First-principles data

Task: estimate the PET-OMat-S (machine-learned potential) result for Co [Fm-3m].
Answer: shear modulus (Hill average) 97.31 GPa, Young's modulus (Hill average) 244.9 GPa, elastic constant C11 240.8 GPa, elastic constant C12 132.8 GPa and elastic constant C44 144.3 GPa
When it is measured, the Young's modulus is 199.7 GPa (β (fcc), 298 K), the C11 is 225 GPa (298 K), the C12 is 160 GPa (298 K) and the C44 is 92 GPa (298 K). When Co (P63/mmc) is measured, the shear modulus is 77.47 GPa (averaged experimental value referred to 0 K).

Task: estimate the CHGNet 0.3.0 (machine-learned potential) result for VMn [Pm3̄m].
Answer: shear modulus (Hill average) 32.72 GPa, Young's modulus (Hill average) 92.89 GPa, elastic constant C11 242.7 GPa, elastic constant C12 167.5 GPa, elastic constant C44 29.82 GPa and Poisson's ratio (Hill average) 0.420